Computed values

monoclinic ordered Zr0.5Ti0.5O2 (space group P2_1/m) (P = 3 GPa) was studied in CHGNet 0.3.0 (machine-learned potential) (remark: doubtful: the cell's symmetry or starting geometry may have kept it from a lower structure), where its atomic volume equals 11.0 Å³/atom.
Within PBE, trigonal ordered InP0.5As0.5 (space group P3m1) is found to have an atomic volume of 28.3 Å³/atom.
Within PBEsol, Pb2SnGe (space group P-4m2) (-2% uniaxial strain along [110]) is found to have an atomic volume of 34.6 Å³/atom.
cubic moly disilicide (MoSi2) (space group Fm-3m) was studied in PET-MAD-S 1.6 (machine-learned potential), where its atomic volume equals 16.7 Å³/atom. In experiments on MoSi2 (I4/mmm), the volume is 13.42 Å³/atom (diffraction).
hexagonal Ta2V3Si (space group P6_3/mmc) was studied in r2SCAN, where its atomic volume equals 14.6 Å³/atom.
monoclinic Au3Ag4In5 (space group Cm) (under biaxial strain of -1.5% in the (010) plane) was studied in PBEsol, where its atomic volume equals 19.3 Å³/atom.
Within PBEsol, tetragonal Mg2SnSiN4 (space group I-4) (under biaxial strain of +3% in the (100) plane) is found to have an atomic volume of 12.5 Å³/atom.
Within PBE, monoclinic GeZr2O6 (space group C2) (+0.5% uniaxial strain parallel to [001]) is found to have an atomic volume of 21.5 Å³/atom.
tetragonal Rb2LiInCl6 (space group P4/mmm) was studied in PET-OMat-S (machine-learned potential), where its atomic volume equals 29.1 Å³/atom.
cubic SnZrO3 (space group Pm-3m) was studied in LDA, where its atomic volume equals 13.8 Å³/atom.
Co2NiCu (space group R3m) (+0.8% biaxial strain in the (10-10) plane) was studied in PBEsol, where its atomic volume equals 10.7 Å³/atom.
Within r2SCAN, trigonal titanium(IV) oxide (TiO2) (space group P3_221) is found to have an atomic volume of 19.7 Å³/atom. In experiments on TiO2 (P42/mnm), the volume is 10.40 Å³/atom (diffraction).
Within PET-MAD-S 1.6 (machine-learned potential), SnGeSi4N8 (space group Pm) (+3% biaxial strain in the (001) plane) is found to have an atomic volume of 12.1 Å³/atom.
Within LAK, orthorhombic HfTaTi2Si4 (space group Pmmm) is found to have an atomic volume of 15.9 Å³/atom.
orthorhombic Fe2CoMnNi4 (space group Pmmm) was studied in SevenNet-0 (machine-learned potential), where its atomic volume equals 11.3 Å³/atom.
Within r2SCAN+rVV10, 1T-TaSe2 (space group P-3m1) (-2% biaxial strain in the (0001) plane) is found to have an atomic volume of 21.6 Å³/atom. When unstrained TaSe2 (P63/mmc) is measured, the volume is 21.58 Å³/atom (diffraction).
rock-salt lithium chloride (space group Fm-3m) (under biaxial strain of +2% in the (001) plane) was studied in r2SCAN, where its atomic volume equals 17.1 Å³/atom. In experiments on unstrained LiCl (Fm-3m), the volume is 17.00 Å³/atom (diffraction).
Within PET-MAD-S 1.6 (machine-learned potential), K3SbS4 (space group I-43m) is found to have an atomic volume of 29.0 Å³/atom. When K3SbS4 (Cmc21) is measured, the volume is 29.12 Å³/atom (diffraction).
tetragonal NdFeSi (space group P4/nmm) (under biaxial strain of -1.5% in the (001) plane) was studied in MACE-MPA-0 (machine-learned potential), where its atomic volume equals 19.1 Å³/atom.
GaAlO3 (space group R3c) (-1% uniaxial strain along [1-100]) was studied in MACE-MPA-0 (machine-learned potential), where its atomic volume equals 9.3 Å³/atom.
orthorhombic CsO3Cl (space group Pnma) (under biaxial strain of +1.2% in the (001) plane) was studied in r2SCAN, where its atomic volume equals 22.2 Å³/atom. Experiment gives unstrained CsO3Cl (R3m) a volume of 19.67 Å³/atom (298 K, diffraction).
Within MACE-MPA-0 (machine-learned potential), trigonal InBN2 (space group P3m1) is found to have an atomic volume of 10.6 Å³/atom.
Within PET-OMAD-S (machine-learned potential), rhombohedral ordered GaP0.4As0.6 (space group R3m) (under biaxial strain of -3% in the (0001) plane) is found to have an atomic volume of 20.7 Å³/atom.
rhombohedral V2Ag4GaSi (space group R-3m) was studied in SevenNet-l3i5 (machine-learned potential), where its atomic volume equals 16.4 Å³/atom.
Within LDA, orthorhombic Mo4ZrN5 (space group Immm) is found to have an atomic volume of 10.2 Å³/atom.
Within Stillinger-Weber (force field), trigonal ordered Cd0.25Zn0.75S (space group P3m1) (under biaxial strain of +1.5% in the (10-10) plane) is found to have an atomic volume of 21.3 Å³/atom.
Within GFN1-xTB (tight binding), rhombohedral C3GeSi6 (space group R3m) is found to have an atomic volume of 15.5 Å³/atom.
half-Heusler NiMnSb (space group F-43m) (P = 20 GPa) was studied in PBEsol, where its atomic volume equals 14.6 Å³/atom. In the lab, NiMnSb (F-43m) at ambient pressure shows a volume of 17.29 Å³/atom (diffraction).
Within PET-OMat-S (machine-learned potential), LiMg2Mn3O8 (space group R3m) (at 15 GPa) is found to have an atomic volume of 9.5 Å³/atom.
Ta5W2C7 (space group R-3m) was studied in r2SCAN+D3(BJ)-ATM, where its atomic volume equals 10.8 Å³/atom.
19H-carborundum was studied in r2SCAN, where its atomic volume equals 10.3 Å³/atom. Experiment gives SiC (P3m1) a volume of 10.34 Å³/atom (diffraction).
Within PBE, tetragonal lithium zinc thiophosphate (LiZnPS4) (space group I-4) (P = 0.5 GPa) is found to have an atomic volume of 21.6 Å³/atom. Experimentally, LiZnPS4 (I-4) at ambient pressure has a volume of 20.96 Å³/atom (diffraction).